DFT results

Formula  Symmetry  Case  experiment  Method  Remark  Result
Cu2BeGeSe4  I-42m  (001) surface  -  DFT (r2SCAN)  -  surface formation energy 0.48 J/m^2
LuMn2  Cmcm  -  -  DFT (r2SCAN)  -  bulk elastic modulus 59 GPa
LuTa7O19  P-6c2  -  -  r2SCANh, of the electrons alone, at long wavelengths  -  optical birefringence 0.055; refractive index (RI) 2.181
A15 Mo3Ge  -  -  -  G0W0 from r2SCAN  -  hot-electron lifetime at 2 eV (G0W0) 9.3 fs; λ_IMFP of electrons at an energy of 2 eV (G0W0) 3.1 nm; λ_IMFP of electrons at an energy of 5 eV (G0W0) 0.8 nm; inelastic lifetime τ of 2 eV holes in the G0W0 approximation 15.2 fs; G0W0 hole inelastic mean free path at 2 eV 4.3 nm
SbO(AsO4)  P2_12_12_1  -  volume = 14.04 Å³/atom (diffraction)  hybrid DFT (HSE06)  -  volume per atom 14.4 A^3/atom
GeS2 (germanium disulfide)  P6_3mc  -  -  Boltzmann equation in r2SCAN+rVV10  -  fraction of the phonon thermal conductivity carried by interband tunneling at 300 K (r2SCAN BTE) 1.43 %; max-to-min anisotropy ratio of the phonon thermal conductivity at 300 K from r²SCAN BTE calculations 7.01; smallest principal value of the lattice thermal conductivity tensor at 300 K from the Boltzmann transport equation with r²SCAN 1.86 W m⁻¹ K⁻¹; mean phonon Γ/ω at 300 K (r2SCAN BTE) 2.38 %; r2SCAN orientation-averaged lattice thermal conductivity κ_lat at T = 300 K (dispersion included for layered and chain crystals) 9.34 W m⁻¹ K⁻¹
Pd4AuBi  C2/m  -  -  DFT (r2SCAN)  with spin-orbit coupling  E_compound − E_competing phases 32 meV per atom
V5Ge3  P6_3/mcm  -  volume = 14.23 Å³/atom (diffraction)  DFT (r2SCAN)  -  volume per atom 14.3 A^3/atom